Re₃Pt₁₂Co (P4/mmm, tetragonal) was studied in PBEsol, where its volume equals 15 Å³/atom.

Within RS-DDH, TlScF6 (R-3) is found to have a computed electronic band gap of 8.0 eV.

Within PBEsol, ordered SnPbSe₀.₅Te₁.₅ (I4/mmm, tetragonal) is found to have a formation energy per atom of -0.3 eV per atom.

Within HSE06, Be₃ZnSTe₃ (R3m, rhombohedral) is found to have an elastic modulus C33 of 130.7 GPa, an elastic modulus C44 of 36.46 GPa, a polycrystalline Poisson's ratio ν (Hill average) of 0.237, a longitudinal sound speed in the polycrystalline material of 4.911 km/s, a polycrystalline transverse sound velocity of 2.884 km/s and a Debye temperature (elastic) of 341.4 K.

Experiment gives HgSe (F-43m) at ambient pressure a volume of 28.15 Å³/atom (diffraction). cinnabar-type HgSe (P3₂21, trigonal) (P = 1 GPa) was studied in rev-vdW-DF2, where its volume equals 26 Å³/atom.

Within BEEF-vdW, PbGe₃C (Imm2, orthorhombic) is found to have a density of states within about 0.2 eV of the Fermi energy of 0.231 states/eV per atom.

Ta₂Co₂AlAs (Pmm2, orthorhombic) was studied in r2SCAN, where its energy relative to the I4̄2d ordering equals 4.911 meV atom⁻¹.

Within r2SCAN, W₂Ru₅Co (Amm2, orthorhombic) is found to have a GH of 175.6 GPa, a modulus of elasticity (Hill average) of 446.9 GPa, a polycrystalline Poisson's ratio ν (Hill average) of 0.273, a longitudinal sound speed in the polycrystalline material of 6.291 km/s, a polycrystalline transverse sound velocity of 3.518 km/s and a Debye temperature (elastic) of 488.1 K.

Within r2SCAN, Au₂Ni₃B₂ (C2/m, monoclinic) is found to have a density of states within about 0.2 eV of the Fermi energy of 0.361 states/eV per atom.

Hf₄BP₃ (Pm3̄m, cubic) was studied in HSE06 (remark: doubtful: it includes the strain energy of another functional's geometry), where its formation energy per atom equals -1.2 eV per atom.

Sc₄TiTe₃ (Pm3̄m, cubic) was studied in PBEsol, where its ρ equals 5.245 g/cm3, its average nearest-neighbour interatomic distance equals 2.891 Å, its cell length a equals 5.782 Å and its average Ti-site bond length (6 nearest neighbors) equals 2.891 Å.

LiCa₂RuO₆ (I4/m, tetragonal) (+0.8% [110] uniaxial strain) was studied in r2SCAN, where its magnetic moment per atom equals 0.1 μB/atom.

As measured, unstrained C5H6N2O5 (P-1) has a volume of 9.51 Å³/atom (298 K, diffraction). Within r2SCAN+rVV10, C₅H₆N₂O₅ (P1̄, triclinic) ((001) biaxial strain, ε = +2.4%) is found to have a volume of 9 Å³/atom.

Ba₃SrZn₃Cl₁₄ (P31m, trigonal) was studied in HSE06, where its computed electronic band gap equals 5.5 eV.

Within LDA, Fe₅Al₃ (Cmmm, orthorhombic) is found to have a magnetic moment per atom of 0.4 μB/atom.

Hf₂WSi₃C₆ (P3m1, trigonal) was studied in PET-OMat-S (machine-learned potential), where its elastic modulus C44 equals 34.34 GPa, its polycrystalline Poisson's ratio ν (Hill average) equals 0.340, its longitudinal sound speed in the polycrystalline material equals 5.933 km/s, its polycrystalline transverse sound velocity equals 2.921 km/s and its Debye temperature (elastic) equals 417.9 K.

Within PBEsol, Ta₂W₃Mo₂ (R3̄m, rhombohedral) ((0001) biaxial strain, ε = +1%) is found to have a density of states within about 0.2 eV of the Fermi energy of 0.417 states/eV per atom, a strain-induced change in total energy of 4.207 meV atom⁻¹ and a half-trace of the in-plane stress tensor (compression negative) of 4.168 GPa.

Within r2SCAN+D3(BJ)-ATM, Cs₃AsS₄ (I4̄3m, cubic) is found to have a volume of 36 Å³/atom.

As measured, CuGeO3 (Pmma) has a band gap of 3.5 eV (orthorhombic chain germanate, optical absorption). orthorhombic CuGeO₃ (Pmma, orthorhombic) was studied in HSE06+D3(BJ), where its computed electronic band gap equals 3.3 eV.

AcLaTl₂Te₃Se (C2/m, monoclinic) was studied in PBEsol, where its electron band mass equals 0.66 m0.

Mn₃Co₃Al₅Ge (Cmm2, orthorhombic) was studied in r2SCAN, where its ρ equals 6.073 g/cm3, its average nearest-neighbour interatomic distance equals 2.483 Å, its cell length a equals 3.930 Å, its lattice constant b equals 11.79 Å, its unit-cell edge length c equals 6.478 Å and its average Mn-site bond length (14 nearest neighbors) equals 2.773 Å.

C15 ScCo₂ was studied in PBEsol, where its magnetic moment per atom equals 0.5 μB/atom.

Within PBEsol, Ga4SiC4 (P63mc) (+1.5% biaxial strain in the (0001) plane, other dimensions held) (remark: doubtful: two programs disagree under PBEsol) is found to have a strain-induced change in total energy of 7.374 meV atom⁻¹.

Within optB86b-vdW, VSi₂C₃ (Cmc2₁, orthorhombic) (Cmc21 ordering, 33% unlike pairs) is found to have a computed electronic band gap of 0.0 eV.

Within SCAN+rVV10, SrMnTeO6 (P312) is found to have a mh* (harmonic average over directions) of 2.704 m0 and a maximum local spin moment of 2.712 μB.

Within r2SCAN, CaPbSn2O6 (Fm-3m) is found to have a formation energy per atom of -2.0 eV per atom.

Within rVV10, C16H8Br2As2O2 (P21/c) (remark: doubtful: the cells may differ in a second way, such as a distortion that only some of them made, so their differences needn't come from the stated change) is found to have a volume of 12 Å³/atom.

Within HSE06, Hf₂PbC (P6₃/mmc, hexagonal) is found to have a computed electronic band gap of 0.0 eV.

Sc₄CoAg₂Ga (R3̄m, rhombohedral) was studied in PBEsol, where its bulk modulus equals 99 GPa.

ordered MgS₀.₂₅Se₀.₅Te₀.₂₅ (C2, monoclinic) was studied in mBJ, where its lowest photon energy hν with α ≥ 10 μm⁻¹ equals 4.783 eV, its R at 589 nm equals 12.84 %, its n(589 nm) equals 2.117, its optical constant k at λ = 589 nm equals 0.000, its n(193 nm) equals 2.488 and its optical constant k at λ = 193 nm equals 1.753.

Within HSE06, CoRuCu₁₀ (Cm, monoclinic) (Imm2-type ordering) is found to have a magnetic moment per atom of 0.1 μB/atom.

Within r2SCAN+D3(BJ), C₂H₄O₂SSe (Pc, monoclinic) (-1% [010] uniaxial strain) is found to have a computed minimum direct band gap of 3.575 eV.